According to PET-OMat-S (machine-learned potential), YAu₂As₂ (P-3m1, no. 164) (remark: without LO-TO splitting) has a top zone-centre optical mode of 174 cm^-1.

According to PET-OMat-S+D3(BJ) (machine-learned potential), HfSSe (P3m1, no. 156) (-0.8% biaxial strain in the (0001) plane) (remark: without LO-TO splitting) has a top zone-centre optical mode of 329 cm^-1.

At the PET-OMAD-S (machine-learned potential) level, Cu₄TiTe₄ (I-42m, no. 121) (remark: without LO-TO splitting) shows a top zone-centre optical mode of 273 cm^-1.

At the r2SCAN level, Li₂SnO₃ (Cmmm, no. 65) (remark: without LO-TO splitting) shows a top zone-centre optical mode of 632 cm^-1.

According to r2SCAN, B₂PAs (P-4m2, no. 115) (at 8 GPa) (remark: without LO-TO splitting) has a top zone-centre optical mode of 806 cm^-1.

At the PBEsol level, LuRhAu₂ (P4/mmm, no. 123) (remark: without LO-TO splitting) shows a top zone-centre optical mode of 166 cm^-1.

At the PBEsol level, Rb₂PdO₂ (Immm, no. 71) (remark: without LO-TO splitting) shows a top zone-centre optical mode of 502 cm^-1.

At the r2SCAN level, LaCuPb (P63mc) (on the lattice of LaAgPb) (remark: without LO-TO splitting) shows a top zone-centre optical mode of 130 cm^-1.

At the r2SCAN level, SrLaAg₂Si₂ (P-3m1, no. 164) (on the lattice of SrLaAg2Ge2) (remark: without LO-TO splitting) shows a top zone-centre optical mode of 243 cm^-1.

According to HSE06, KHI₂ (I4/mcm, no. 140) (+3% biaxial strain in the (001) plane) (remark: without LO-TO splitting) has a top zone-centre optical mode of 666 cm^-1.

According to HSE06, ScMgLa2 (Pmm2) (remark: without LO-TO splitting) has a top zone-centre optical mode of 200 cm^-1.

According to PBEsol, LaAgSn (F-43m, no. 216) (remark: without LO-TO splitting) has a top zone-centre optical mode of 139 cm^-1.

According to r2SCAN, Sc₃RhZn₂ (P4/mmm, no. 123) (on the lattice of Y3RhZn2) (remark: without LO-TO splitting) has a top zone-centre optical mode of 215 cm^-1.

According to MACE-MPA-0+D3(BJ) (machine-learned potential), Ba₂ZnO₃ (Pnma, no. 62) (remark: without LO-TO splitting) has a top zone-centre optical mode of 465 cm^-1.

According to GFN1-xTB (tight binding), WC-type ZrS (P-6m2) (+2% biaxial strain in the (10-10) plane, other dimensions held) (remark: without LO-TO splitting) has a top zone-centre optical mode of 188 cm^-1.

At the r2SCAN level, NaCdPSe4 (I-4) (on the lattice of NaCdPS4) (remark: without LO-TO splitting) shows a top zone-centre optical mode of 447 cm^-1.

According to PET-MAD-S 1.6 (machine-learned potential), ZnSn₄Se₅ (I4, no. 79) (remark: without LO-TO splitting) has a top zone-centre optical mode of 165 cm^-1.

According to r2SCAN, hR24-WB3 (R-3m) (remark: without LO-TO splitting) has a top zone-centre optical mode of 980 cm^-1.

According to rev-vdW-DF2, LaRh₃Al₂ (P6/mmm, no. 191) (remark: without LO-TO splitting) has a top zone-centre optical mode of 384 cm^-1.

At the PBEsol level, Ru₂CuPtO₈ (Immm, no. 71) (-0.5% biaxial strain in the (100) plane) (remark: without LO-TO splitting) shows a top zone-centre optical mode of 740 cm^-1.

According to r2SCAN, V₄GaGe (P4/mmm, no. 123) (remark: without LO-TO splitting) has a top zone-centre optical mode of 335 cm^-1.

At the HSE12s level, AuSnSb (P3m1, no. 156) (remark: without LO-TO splitting) shows a top zone-centre optical mode of 131 cm^-1.

According to PBEsol+D3, metacinnabar (HgS) (+1% uniaxial strain along [001], other dimensions held) (remark: doubtful: the differences between the cells may be largely numerical noise or rounding; without LO-TO splitting) has a top zone-centre optical mode of 215 cm^-1. In experiments on HgS (F-43m), the highest zone-centre phonon is 177 cm⁻¹ (film, optical spectra).

At the HSE06 level, Ti₃Mo₂ (R-3m, no. 166) (-1% biaxial strain in the (0001) plane) (remark: without LO-TO splitting) shows a top zone-centre optical mode of 258 cm^-1.